- Zn5SSe4 in R3m, (11-20) surface, 6.0 Å film: PBE computed band gap 2.0 eV [measured: ZnS0.2Se0.8 (P63mc): band gap 2.84 eV (nanostructure, UV-vis absorption edge)]